Formula & Symmetry & System & experimental value & Theory & Remark & Result \\
\hline
B1 NaBr & - & +1% axial strain in the [001] direction & unstrained NaBr (NaCl structure, Fm-3m): band gap = 7.5 eV & HSE06@PBE & - & theoretical electronic band gap 5.3 eV \\
rock salt HfN & Fm-3m, no. 225 & - & Poisson's ratio = 0.25 (cubic), Debye temperature = 421 K (B1, calorimetric, computed per mole of metal atoms only, low-temperature specific heat) & PBEsol & - & ν (Hill average) 0.257; longitudinal sound velocity v$_{l}$ (polycrystalline) 6.070 km s⁻¹; polycrystalline transverse sound velocity 3.469 km s⁻¹; Debye temperature from elastic wave velocities 511.1 K \\
half-Heusler YPtSb & - & - & band gap = 0.16 eV (high-temperature resistivity) & rSCAN & - & theoretical electronic band gap 0.5 eV \\
Os & P6$_{3}$/mmc, no. 194 & at p = 6 GPa & - & PBEsol & without LO-TO splitting & highest-frequency Γ mode without LO–TO splitting 231 1/cm \\
Na2ICl & P4/mmm & - & - & PBE & - & volume per atom 29 Å³ per atom \\
L10 PtZn & - & at p = 5 GPa & - & PET-OMAD-S (machine-learned potential) & - & elastic constant C$_{44}$ 92.03 GPa; ν (Hill average) 0.342; longitudinal sound velocity v$_{l}$ (polycrystalline) 4.430 km s⁻¹; polycrystalline transverse sound velocity 2.169 km s⁻¹; Debye temperature from elastic wave velocities 303.9 K \\
hexagonal diamond Si & P6$_{3}$/mmc, no. 194 & - & band gap = 1.2 eV (4-layer polytype, optical transmission) & B3PW91 & - & theoretical electronic band gap 1.6 eV \\
CaMg$_{2}$Sb$_{2}$ & P-3m1, no. 164 & - & volume = 28.51 Å³/atom (diffraction) & r2SCAN & - & volume per atom 29 Å³ per atom \\